First-principles data

ordered Sc₀.₅Ga₀.₅N (R3̄m, #166) (-1% [0001] uniaxial strain) was studied in TM, where its mean atomic volume equals 10.4 Å³/atom.

Mo₃ZrCN₃ (Amm2, #38) was studied in PBEsol, where its mean atomic volume equals 10.4 Å³/atom.

SrCaCl4 (P4/mmm) (1 + 1 superlattice) was studied in r²SCAN, where its mean atomic volume equals 26.7 Å³/atom.

YNiSe (Amm2, #38) was studied in LDA, where its mean atomic volume equals 17.0 Å³/atom.

Rh₂BaAs (R3̄m, #166) was studied in MACE-MPA-0 (machine-learned potential), where its mean atomic volume equals 23.2 Å³/atom.

Ga2STe2 (Imm2) was studied in r²SCAN, where its mean atomic volume equals 29.2 Å³/atom.

Within PBEsol, GaEr₂La (P4/mmm, #123) is found to have a mean atomic volume of 27.5 Å³/atom.

Within MACE-MPA-0 (machine-learned potential), Pt₃W (Pm3̄m, #221) is found to have a mean atomic volume of 15.9 Å³/atom.

Within PET-MAD-S 1.6 (machine-learned potential), CdAg₂GeSe₂Te₂ (C2, #5) (-1% [010] uniaxial strain) is found to have a mean atomic volume of 29.2 Å³/atom.

Within PET-MAD-S 1.6 (machine-learned potential), Ga₂BAs₃ (Imm2, #44) is found to have a mean atomic volume of 19.3 Å³/atom.

NaBa₂O₃ (Immm, #71) was studied in r²SCAN, where its mean atomic volume equals 18.5 Å³/atom.

Al2PSb (Pmc21) was studied in LDA, where its mean atomic volume equals 24.2 Å³/atom.

Zr2Pd (C2/m) was studied in PET-OMat-S (machine-learned potential), where its mean atomic volume equals 20.1 Å³/atom. Measurements on Zr2Pd (I4/mmm) find a volume of 19.87 Å³/atom (diffraction).

Ga₃RuMg₂ (R3̄m, #166) was studied in HSE06, where its mean atomic volume equals 16.5 Å³/atom.

PbB₂S₂OF₂ (Cm, #8) was studied in r2SCAN+rVV10, where its mean atomic volume equals 15.4 Å³/atom.

Within r²SCAN, normal spinel magnesium orthotitanate is found to have a mean atomic volume of 10.5 Å³/atom.

Within r2SCAN+SOC, ordered Ta₀.₇₅Nb₀.₂₅VAl (Pmm2, #25) is found to have a mean atomic volume of 15.4 Å³/atom.

B4PAsSb2 (R3m) (-1% uniaxial strain along [11-20]) was studied in LDA, where its mean atomic volume equals 14.9 Å³/atom.

Within rev-vdW-DF2, ZrY₂P₃ (I4/mmm, #139) ((001) in-plane biaxial strain of -0.5%) is found to have a mean atomic volume of 20.6 Å³/atom.

Ga4InAs5 (I-4m2) was studied in LDA, where its mean atomic volume equals 23.2 Å³/atom.

Within PET-OMat-S (machine-learned potential), Co₂LuGe₂ (Fmmm, #69) is found to have a mean atomic volume of 15.4 Å³/atom.

ordered ZnSe₀.₄Te₀.₆ (I4̄m2, #119) was studied in PBEsol, where its mean atomic volume equals 25.6 Å³/atom.

Within HSE06, TaRb₂SBr₅ (I4mm, #107) is found to have a mean atomic volume of 34.1 Å³/atom.

Within PBEsol, Nb₂Ta₂AsN₃ (Pmm2, #25) ((001) in-plane biaxial strain of -1.6%) is found to have a mean atomic volume of 11.9 Å³/atom.